TiSi3C4 (space group Pmm2) by GFN1-xTB (tight binding) (remark: without LO-TO splitting) => highest zone-center phonon 1090 cm⁻¹
AlIn5As6 (space group Cm), -2% uniaxial strain along [010] by PBEsol => longest distance from In to its first shell of neighbours 2.641 Å, mean transverse strain 0.586 %
Zn3PSb (space group Cmme), at p = 16 GPa by PBEsol => density 6.938 g/cm³, mean distance to the nearest neighbour 2.343 Å, mean distance from the Sb site to its 6 nearest neighbours 2.799 Å
VMoS2Se2 (space group P-6m2), biaxially strained by +1.5% in the (0001) plane, cell otherwise fixed by PBE+D3(BJ) => density of states within about 0.2 eV of the Fermi level 0.405 states/eV per atom, spin polarisation near the Fermi level -52.95 %, largest spin moment on one atom 0.670 μB, energy relative to the unstrained cell 5.294 meV/atom, mean in-plane stress, positive in tension 3.287 GPa
Ag3VO4 (silver orthovanadate) (space group C2/c), ε_biax = -1.5% in the (001) plane by PBEsol (remark: doubtful) => static dielectric constant 12; vs experiment: unstrained Ag3VO4 (C2/c): static permittivity 13 (polycrystal, 92% dense, 298 K, AC impedance spectroscopy)
Al4PN3 (space group P-43m) by PBE => volume 13 Å³ per atom
Zr3SrBa2O9 (space group P4/mmm) by SevenNet-l3i5 (machine-learned potential) (remark: without LO-TO splitting) => highest zone-center phonon 740 cm⁻¹
RbNaPb2Cl6 (space group P4/mmm), at 6 GPa by LDA => electron effective mass 0.36 electron masses